Ge7C (P3m1), +1.6% equibiaxial strain in (0001) by PET-MAD-S 1.6 (machine-learned potential) => volume 20.6 Å³/atom
gray selenium (Se) by LDA => volume 23.1 Å³/atom; vs measured: volume = 26.10 Å³/atom (diffraction)
InGa2SbN4 (P-42m) by GFN1-xTB (tight binding) => volume 14.1 Å³/atom
ordered Cd0.5Zn0.5Se (P3m1) by CHGNet 0.3.0+D3(BJ) (machine-learned potential) => volume 25.5 Å³/atom
fluorite TiO2 (Fm-3m) by LDA+U => volume 9.2 Å³/atom; vs measured: TiO2 (P42/mnm): volume = 10.39 Å³/atom (diffraction)
Na2O (Pn-3m) by r2SCAN => volume 20.7 Å³/atom; vs measured: Na2O (Fm-3m): volume = 14.25 Å³/atom (diffraction)
Hg2O (mercury(I) oxide) (Pn-3m) by PET-OMat-S (machine-learned potential) => volume 24.6 Å³/atom
rhombohedral perovskite potassium niobate by SevenNet-l3i5+D3(BJ) (machine-learned potential) => volume 13.4 Å³/atom; vs measured: KNbO3 (P4mm): volume = 12.98 Å³/atom (diffraction)